Calculated properties

rhombohedral InZnAgO3 (space group R3m)
functional: r2SCAN
atomic volume: 13.8 Å3/atom

orthorhombic PdK2Sb2 (space group Cmcm)
functional: r2SCAN+rVV10
atomic volume: 33.9 Å3/atom

hexagonal Mo6Ga2N9 (space group P-62m)
functional: r2SCAN
atomic volume: 12.7 Å3/atom

monoclinic IrN2 (space group P2_1/c)
functional: r2SCAN+rVV10
atomic volume: 9.1 Å3/atom

orthorhombic BaGeN2 (space group Cmce)
functional: r2SCAN+rVV10
atomic volume: 16.4 Å3/atom

RbKCuVSe4 (space group C2/c)
functional: r2SCAN+rVV10
atomic volume: 27.7 Å3/atom

Ga16Sn7GeO40 (space group Pmm2)
functional: r2SCANh
atomic volume: 11.6 Å3/atom

PrAlO3 (space group Imma)
functional: r2SCAN
atomic volume: 10.8 Å3/atom
expt.: PrAlO3 (R-3c): volume = 10.78 Å³/atom (diffraction)

tetragonal In2RaTe4 (space group I422)
functional: r2SCAN+rVV10
atomic volume: 38.9 Å3/atom

2H-Ag
functional: r2SCAN
atomic volume: 17.3 Å3/atom
expt.: volume = 17.81 Å³/atom (diffraction)

Ba8Bi8AtCl39 (space group P1)
functional: HSEsol
atomic volume: 31.3 Å3/atom

PtSi2 (space group Pnnm)
functional: r2SCAN
atomic volume: 16.0 Å3/atom

rhombohedral HfCu2Cl6 (space group R-3)
functional: HSE06+D3
atomic volume: 22.4 Å3/atom

tetragonal CoBaN (space group P4/mmm)
functional: r2SCAN
atomic volume: 19.8 Å3/atom

tetragonal Hg2Rh4Fe2MgH (space group I4/mmm)
functional: r2SCAN
atomic volume: 14.3 Å3/atom

monoclinic Mg5In2Ga4O24P4 (space group C2/m)
functional: r2SCAN
atomic volume: 10.9 Å3/atom